With RS-DDH, we obtain for Ga2AlPAs2 [P3m1] a calculated lowest direct bandgap of 1.731 eV.
With BLYP+U, we obtain for AuCoTe$_2$ [P6$_3$/mmc, no. 194] (remark: doubtful) a D(E) averaged from about 0.2 eV below to about 0.2 eV above E$_F$ of 0.339 states/eV per atom.
With r2SCAN, we obtain for MoWGe4 [Cmmm] a D(E) averaged from about 0.4 eV below to about 0.4 eV above E$_F$ of 0.213 states/eV per atom, a frequency of the highest optical mode at Γ in the computed cell of 267.8 cm⁻¹ and an energy relative to the composition-weighted average of WGe$_2$ and MoGe$_2$ in their I4/mmm forms of -1.907 meV atom⁻¹.
With WC, we obtain for Ag2PdSn [P4/mmm] (remark: doubtful: it includes the strain energy of another functional's geometry) an energy relative to the composition-weighted average of Pd$_3$Sn and Ag$_3$Sn in their Pm$\bar{3}$m forms of -0.196 meV atom⁻¹.
With PBEsol, we obtain for Al$_2$Ge$_4$O$_{11}$ [P$\bar{1}$, no. 2] a harmonic mean of the directional hole effective masses of 3.075 m_0.
Calculations on Sr2GaNbO6 [I4/m] with r2SCAN+rVV10 yield a calculated lowest direct bandgap of 3.878 eV. In experiments on Sr2GaNbO6 (I4/m), the band gap is 3.8 eV (powder, diffuse reflectance).
With PET-OMAD-S (machine-learned potential), we obtain for α-osmium tetraphosphide [P2$_1$/c, no. 14] a Voigt–Reuss–Hill shear modulus of 101.2 GPa, a modulus of elasticity (Hill average) of 251.2 GPa, a Poisson's ratio (Voigt–Reuss–Hill average) of 0.241, a polycrystalline longitudinal sound velocity of 6.590 km/s, a transverse sound velocity v$_t$ of the polycrystalline aggregate of 3.849 km/s and a Debye temperature derived from elastic moduli of 512.2 K.
Calculations on Y$_2$Pt$_2$Sn [Immm, no. 71] with HSE06 (remark: without LO-TO splitting) yield a top zone-centre optical mode of 186 cm⁻¹.
With r2SCAN+SOC, we obtain for PtGeS [P2$_1$3, no. 198] a harmonic mean of the directional hole effective masses of 0.339 m_0.
Calculations on NbAl [P6$_3$/mmc, no. 194] with SCAN yield a cell volume per atom of 17.3 A^3/atom.
Calculations on InGa$_2$P$_2$Sb [Imm2, no. 44] (-0.75% axial strain in the [010] direction) with DD-PBE0 yield a calculated bandgap of 0.55 eV.
With r2SCAN, we obtain for In2Ga2As3Sb [Cmm2] a formation energy from the elements of -0.33 eV per atom.